Simulation summary

Crystal	Symmetry	System	Functional	Result	expt.
Na9Sn4	Cmcm	+3% biaxial strain in the (001) plane	GGA-PBEsol	cell volume per atom 29.4 Å³ per atom	unstrained Na9Sn4 (Cmcm): volume = 28.99 Å³/atom (diffraction)
4H-Ge	P63/mmc	-	GFN1-xTB (tight binding)	cell volume per atom 24.4 Å³ per atom	Ge (Fd-3m): volume = 22.63 Å³/atom (298 K, diffraction)
BN	Fmm2	-	r2SCAN+rVV10	hole effective mass (harmonic mean over directions) 0.929 mₑ	-
ordered Ga1.5Al0.5O3	Cm	-2% uniaxial strain along [010]	HSE06@PBE	theoretical minimum direct energy gap 4.756 eV	Ga1.5Al0.5O3 (alloy, monoclinic beta, C2/m): band gap = 5.15 eV (film, XPS energy loss onset)